Simulation summary

Task: estimate the r²SCAN result for Ag1 Ba2 Lu1 O4 [P4/mmm, tetragonal].
Answer: net magnetic moment μ 0.00 Bohr magnetons per atom

Task: estimate the r²SCAN result for Fe3 In3 Si2 [P-1, triclinic].
Answer: mean atomic volume 16.3 Å³ per atom

Task: estimate the r²SCAN result for In1 Ru1 Sc2 [P4/mmm, tetragonal].
Answer: formation enthalpy -0.66 eV per atom

Task: estimate the r2SCAN+rVV10 result for HP3-SiS2.
Answer: formation enthalpy -0.75 eV per atom
In experiments on SiS2 (Ibam), the formation enthalpy is -250 kJ/mol, or -0.88 eV/atom (298 K, thermochemical tables).

Task: estimate the r²SCAN result for the (110) surface plane of Ge2 Pt3 [Cmcm, orthorhombic].
Answer: E_vac − EF 4.80 eV

Task: estimate the r²SCAN result for Cr2 O6 Ta1 [P42/mnm, tetragonal].
Answer: shear elastic modulus 119 GPa and tensile modulus 308 GPa

Q: What does r2SCAN+rVV10 give for the (111) surface plane of Eu1 La1 Mg4 [F-43m, cubic]?
A: The surface formation energy is 0.90 J/m².

Q: What does r2SCAN+U give for Ni16 O48 Sr15 Ta1 [P1, triclinic]?
A: The volumetric mass density is 5.46 g/cm3 and the energy above the convex hull of competing phases is 68 meV atom⁻¹.